t-Te; r²SCAN+D3(BJ)-ATM; softest optical mode frequency at q = 0 (negative if unstable) 86.80 cm-1
Ge₂Ga₂Te₅ (#164); PET-OMat-S (machine-learned potential); softest optical mode frequency at q = 0 (negative if unstable) -61.97 cm-1
AlInCu₂Au₂ (#187); PET-OMat-S (machine-learned potential); softest optical mode frequency at q = 0 (negative if unstable) -65.69 cm-1
BaSrYTaO6 (F-43m); SevenNet-l3i5 (machine-learned potential); softest optical mode frequency at q = 0 (negative if unstable) -144.6 cm-1
PtZnOSe (R3m); PET-OMat-S (machine-learned potential); softest optical mode frequency at q = 0 (negative if unstable) 77.54 cm-1
IrSi (#198); PET-MAD-S 1.6 (machine-learned potential); softest optical mode frequency at q = 0 (negative if unstable) 114.2 cm-1
Ca3PbF8 (Pm-3m); PBE; softest optical mode frequency at q = 0 (negative if unstable) 85.76 cm-1; mean clamped-ion dielectric constant 2.527; mean long-wavelength refractive index 1.590; birefringence n_∥ − n_⊥ relative to the optic axis 0.000
CuAu-ordered InGaSb2 (P-4m2); LDA; softest optical mode frequency at q = 0 (negative if unstable) 41.31 cm-1
rock-salt CaS (Fm-3m), +2.4% biaxial strain in the (111) plane; PBE; softest optical mode frequency at q = 0 (negative if unstable) 197.1 cm-1; mean clamped-ion dielectric constant 4.937; mean long-wavelength refractive index 2.222; birefringence n_∥ − n_⊥ relative to the optic axis -0.016
Ni₃IrSi₂ (#164); PET-OMat-S (machine-learned potential); softest optical mode frequency at q = 0 (negative if unstable) 109.1 cm-1
In₂SeS (#160); SevenNet-l3i5+D3(BJ) (machine-learned potential); softest optical mode frequency at q = 0 (negative if unstable) 34.36 cm-1
SbInSe₂Te, isolated sheet; PBE+D3; softest optical mode frequency at q = 0 (negative if unstable) 18.36 cm-1
GaIn₂Sb₃ (#156); PET-OMat-S (machine-learned potential); softest optical mode frequency at q = 0 (negative if unstable) 24.95 cm-1
AlGa₂N₃ (#156); PBEsol; softest optical mode frequency at q = 0 (negative if unstable) 121.5 cm-1; mean clamped-ion dielectric constant 5.418
GeSiN₂O (#8), -1.5% isotropic strain within the (001) plane; PBEsol; softest optical mode frequency at q = 0 (negative if unstable) 204.3 cm-1
L10 FeNi (#123); r2SCAN; softest optical mode frequency at q = 0 (negative if unstable) 209.3 cm-1
matlockite-type SrFBr (P4/nmm); PBEsol; softest optical mode frequency at q = 0 (negative if unstable) 90.94 cm-1; mean clamped-ion dielectric constant 3.329; mean long-wavelength refractive index 1.825; birefringence n_∥ − n_⊥ relative to the optic axis -0.042 [lab value: refractive index 1.728 (powder, at 589 nm, in the basal plane, grain immersion in white light)]
NaCl-type RbBr, +2% isotropic strain within the (001) plane; PBEsol; softest optical mode frequency at q = 0 (negative if unstable) 71.51 cm-1; mean clamped-ion dielectric constant 2.540; mean long-wavelength refractive index 1.594; birefringence n_∥ − n_⊥ relative to the optic axis 0.007 [lab value: unstrained RbBr (Fm-3m): electronic permittivity 2.36, refractive index 1.553 (single crystal, at 589 nm, 298 K)]
HgZnSeTe (R3m), -1% biaxial strain in the (10-10) plane; LDA; softest optical mode frequency at q = 0 (negative if unstable) 22.88 cm-1
TaN (#186); r2SCAN; softest optical mode frequency at q = 0 (negative if unstable) 87.36 cm-1
wurtzite CdS (P63mc), -2.4% biaxial strain in the (0001) plane; LDA; softest optical mode frequency at q = 0 (negative if unstable) 37.89 cm-1
Ga₄SeS₃ (#156); PBE+D3(BJ); softest optical mode frequency at q = 0 (negative if unstable) 21.38 cm-1
Ni₃Au₃Fe₂ (#115); EAM (force field); softest optical mode frequency at q = 0 (negative if unstable) 72.33 cm-1
cubic InP (#216), +3% equibiaxial strain in (001), other strain components zero; CHGNet 0.3.0 (machine-learned potential); softest optical mode frequency at q = 0 (negative if unstable) 182.7 cm-1